{"compound": "HfZr2NbTe8", "space_group": "P-1, triclinic", "system": "neutral Te_Zr center, cell size N_atoms = 24", "method": "HSE06+D3(BJ)", "near-Fermi-level density of states (DOS, window half-width ≈ 0.4 eV) [states/eV per atom]": 0.303}
{"compound": "Sr6Sn2O", "space_group": "P21/c, monoclinic", "system": "neutral Vac_Sn center, 36-atom cell, μ_i = μ_i(pure element)", "method": "AM05", "remark": "doubtful: it includes the strain energy of another functional's geometry", "formation energy [eV]": 3.0}
{"compound": "Ca3Ag2F8", "space_group": "P2/m, monoclinic", "system": "(100) facet, t_film = 13.3 Å", "method": "HSE03+SOC", "computed energy gap [eV]": 3.4}
{"compound": "NbCo4Al5", "space_group": "P4/mmm, tetragonal", "system": "(110) facet, t_film = 4.0 Å", "method": "HSE06 hybrid DFT", "remark": "doubtful: it includes the strain energy of another functional's geometry", "γ_surf [J m-2]": 2.4}
{"compound": "Cd3Y3Au2Ag", "space_group": "P-62m, hexagonal", "method": "r2SCAN meta-GGA", "ΔE_f [eV per atom]": -0.7}
{"compound": "AlCu", "space_group": "P21/m, monoclinic", "expt.": "AlCu (C2/m): volume 14.03 Å³/atom (diffraction)", "method": "DFT (PBEsol)", "volume [Å³ per atom]": 13}
{"compound": "Fe2CoPt3", "space_group": "P4/mmm, tetragonal", "system": "Pd_Pt center (site 3 of 4), 16.7% Pd-doped", "method": "HSE06 hybrid DFT", "near-Fermi-level density of states (DOS, window half-width ≈ 0.4 eV) [states/eV per atom]": 0.403, "spin polarization near the Fermi level [%]": -50.39, "total magnetization of the cell [μ_B]": 20.2, "maximum spin magnetic moment on a single atom [μ_B]": 3.548}
{"compound": "FeSi-type ruthenium monosilicide", "system": "Co_Ru center, 1/16 substitution", "method": "N12", "computed energy gap between occupied and unoccupied states [eV]": 0.000}